First-principles data

Compound, Symmetry, System, Method, V/N [Å^3/atom], experimental value
CdZn3S2Se2, R3m, +2.4% biaxial strain in the (11-20) plane, DFT (PBEsol), 22.7, -
CsCa4AsO3, P-6m2, -, MACE-MPA-0 (machine-learned potential), 26.2, -
orthorhombic caesium lead bromide, Pnma, -, DFT (PBE), 40.4, "volume 39.66 Å³/atom (293 K, diffraction)"
titanium orthosilicate, Cmmm, -, DFT (PBEsol), 9.1, -
rock-salt silver monobromide, -, -, PET-MAD-S 1.6+D3(BJ) (machine-learned potential), 23.7, volume 24.07 Å³/atom (diffraction)
MnSn, P4/mmm, -, PET-OMat-S (machine-learned potential), 18.7, -
rock-salt germanium(II) sulfide, Fm-3m, -, r2SCAN meta-GGA, 19.5, GeS (Pnma): volume 20.48 Å³/atom (diffraction)
Co2CS, Pmn21, -, SevenNet-l3i5 (machine-learned potential), 11.1, -
elemental barium, P63/mmc, -, DFT (PBE), 66.4, "Ba (Im-3m): volume 62.50 Å³/atom (5 K, diffraction)"
Li2VNbO6, R3, -, PET-OMAD-S (machine-learned potential), 9.9, -
lead zirconate titanate 50/50, Pmm2, "(010) biaxial strain, ε = +1.5%", DFT-LDA, 13.4, -
elemental silicon, Ia-3, P = 1.5 GPa, DFT (PBEsol), 17.9, Si (Ia-3) at ambient pressure: volume 18.26 Å³/atom (diffraction)
Ge7Si5, Cm, -, DFT (PBEsol), 21.7, -
m-hafnium(IV) oxide, -, "(001) biaxial strain, ε = +1.5%", DFT (PBEsol), 11.5, unstrained HfO2 (P21/c): volume 11.53 Å³/atom (diffraction)
zirconium orthogermanate, Pmn21, -, r2SCAN meta-GGA, 11.1, ZrGeO4 (I41/a): volume 10.41 Å³/atom (diffraction)
CuSe, P63mc, -, rev-vdW-DF2, 20.4, CuSe (P63/mmc): volume 19.31 Å³/atom (diffraction)